Calculated properties

anisotropic Eliashberg theory in r²SCAN gives PmPt₂B₂C (I4/mmm, No. 139) an anisotropic Eliashberg T_c (r2SCAN) of 2.0 K.
anisotropic Eliashberg theory in r²SCAN predicts that LaRu2As2 (I4/mmm) has an anisotropic Eliashberg T_c (r2SCAN) of 6.9 K. In experiments on it, the superconducting temperature is 7 K (the onset of the transition, by magnetic susceptibility, on a polycrystal).
anisotropic Eliashberg theory in r²SCAN gives Sc₄Zr₃NbN₈ (I4/mmm, No. 139) an anisotropic Eliashberg T_c (r2SCAN) of 3.5 K.
anisotropic Eliashberg theory in r²SCAN predicts that Be₄Si₂C₅ (P3̄m1, No. 164) has an anisotropic Eliashberg T_c (r2SCAN) of 9.9 K.
anisotropic Eliashberg theory in r²SCAN predicts that ZrNb₅C₅ (C2/m, No. 12) has an anisotropic Eliashberg T_c (r2SCAN) of 2.1 K.
anisotropic Eliashberg theory in r²SCAN gives Nd7Th (Fm-3m) an anisotropic Eliashberg T_c (r2SCAN) of 6.2 K.
anisotropic Eliashberg theory in r²SCAN gives Ti₄NbCN₄ (P6₃/mmc, No. 194) an anisotropic Eliashberg T_c (r2SCAN) of 7.0 K.
anisotropic Eliashberg theory in r²SCAN predicts that Zr₄N₃H (R3m, No. 160) has an anisotropic Eliashberg T_c (r2SCAN) of 0.5 K.